Simulation summary

- LiAlSi (space group P4/nmm, No. 129), neutral point defect Si_Al, periodic cell with 24 atoms: r²SCAN+D4 density of states within about 0.4 eV of the Fermi level 0.136 states/eV per atom
- TiPdAlAs (100) (space group Pmn2₁, No. 31), d_slab = 5.4 Å: PET-OMat-S (machine-learned potential) surface energy 1.14 J/m2
- HfTa₂C₃ (110) (space group I4/mmm, No. 139), d_slab = 4.5 Å: PBEsol surface energy 2.06 J/m2
- lautite (CuAsS) (space group Pnma, No. 62), (001) facet, d_slab = 5.4 Å: PBEsol work function 4.71 eV
- VNbC₂ (112̄0) (space group P6̄m2, No. 187), d_slab = 4.5 Å: PBEsol work function 4.02 eV
- Co₃B (001) (space group Pnma, No. 62), d_slab = 6.5 Å: PBEsol magnetic moment 0.90 μB/atom
- ordered Hf₀.₅Zr₀.₅Se₁.₅Te₀.₅ (space group Pm, No. 6), ultrathin sheet, 1 monolayer: PBE+D3(BJ) formation energy -1.09 eV/atom
- TiSnO₄ (100) (space group I4̄m2, No. 119), d_slab = 5.7 Å: LDA surface energy 0.94 J/m2
- MoRu (space group P6̄m2, No. 187), point defect W_Mo, sublattice concentration 1/18: PET-OMat-S (machine-learned potential) substitution energy 0.07 eV
- TiTaSi₄ (space group P1̄, No. 2), point defect Ge_Si (next to 4 Si, 3 Ta and 1 Ti), sublattice concentration 1/24: PBE density of states within about 0.4 eV of the Fermi level 0.424 states/eV per atom
- GaN (101̄0), d_slab = 8.4 Å: PBE ionization potential 5.65 eV [experiment: GaN (P63mc): ionisation energy 7.5 eV (p-type; sum of electron affinity and band gap)]
- ordered NbS₀.₅Te₁.₂₅Se₀.₂₅, ultrathin sheet: PBEsol mean distance to the nearest neighbour 2.579 Å, height between the outermost atoms 3.935 Å, lattice constant a 6.940 Å, lattice constant b 12.19 Å, mean distance from Se to its 3 nearest neighbours 2.581 Å, mean distance from Te to its 3 nearest neighbours 2.801 Å
- InAlAsSb (space group P3m1): LDA lattice constant a 4.261 Å, lattice constant c 7.083 Å
- ordered WS₁.₅Se₀.₅ (space group P3m1, No. 156), vanadium substitutional on tungsten (site 2 of 4), doped with 8.33% vanadium: LDA theoretical widest gap near the Fermi level 0.549 eV, theoretical gap between filled and empty levels 0.000 eV
- ordered HfGe₀.₅Si₀.₅O₄ (space group I4̄, No. 82), neutral point defect v_Hf (site 1 of 2), 24-atom simulation cell, with respect to the elemental phases: PBE formation energy 16.39 eV
- LaYO₃ (112̄0) (space group P3m1, No. 156), d_slab = 7.6 Å: PBEsol theoretical smallest direct gap 3.157 eV
- AlN (101̄0), d_slab = 13.5 Å: HSE06@PBE theoretical smallest direct gap 4.075 eV [experiment: bulk AlN (2H, P63mc): band gap 6.2 eV (direct)]
- TiBiRu₂O₆ (space group R3, No. 146): HSE06 magnetic moment 0.10 μB/atom
- ordered CuGa₀.₅Al₀.₅O₂ (space group P3̄m1, No. 164): PBE+U+D3 theoretical widest gap near the Fermi level 1.589 eV, theoretical gap between filled and empty levels 1.589 eV [experiment: CuGa0.5Al0.5O2 (alloy, R-3m): band gap 2.84 eV (optical absorption)]
- BaSrCuO3 (space group Imm2): PBEsol volume 15.7 Å³/atom
- TiO₂, thin film exposing the (110) face, film thickness ~12 Å: HSEsol ionization potential 7.84 eV
- Y₄Sb₂S₃ (space group P6̄m2, No. 187), point defect Ge_Sb (site 1 of 2), doped with 16.7% germanium: r2SCAN (remark: doubtful) net spin moment of the cell 0.185 μB, largest spin moment on one atom 0.038 μB
- Sb2Te3 (space group R-3m): PBEsol+D3(BJ) (remark: doubtful: it includes the strain energy of another functional's geometry) formation energy -0.10 eV/atom [experiment: formation enthalpy -56.5 kJ/mol (rhombohedral, 298 K)]
- Sr₂TiSnO₆ (space group I4/m, No. 87): PBE lattice constant a 5.655 Å, lattice constant c 8.117 Å, density 5.601 g/cm³, mean distance to the nearest neighbour 2.117 Å, mean distance from Sr to its 12 nearest neighbours 2.849 Å
- BaCdSbF (100) (space group P4/nmm, No. 129), d_slab = 7.0 Å: PBE+D3(BJ) theoretical smallest direct gap 0.530 eV
- GeSc2Se2Te2 (space group Imm2), (100) surface, 8.4 Å film: revTPSS electron affinity 4.04 eV
- AgLi₅AlSn (space group R3m, No. 160), neutral point defect v_Li (next to 3 Ag, 3 Al, 7 Li and 1 Sn), periodic cell with 32 atoms: PBEsol mean outward shift of the defect site's first shell of neighbours -0.055 Å, largest shift of a host atom 0.208 Å
- BaGeO₃ (001) (space group P2₁2₁2₁, No. 19), d_slab = 6.4 Å: LAK (remark: doubtful: it includes the strain energy of another functional's geometry) surface energy 0.48 J/m2
- ReSb₄ (010) (space group P1̄, No. 2), d_slab = 19.4 Å: optB88-vdW (remark: doubtful: it includes the strain energy of another functional's geometry) surface energy 0.55 J/m2
- MnP-type PdSi (001) (space group Pnma, No. 62), d_slab = 15.2 Å: PBE density of states within about 0.2 eV of the Fermi level 0.370 states/eV per atom
- CdZn₂S₂Se (112̄0) (space group P3m1, No. 156), d_slab = 3.9 Å: PBE+D3(BJ) theoretical smallest direct gap 2.425 eV
- Ga2Al3P4As (space group Cm), (010) surface, 7.8 Å film: HSE06@PBE theoretical band gap 1.96 eV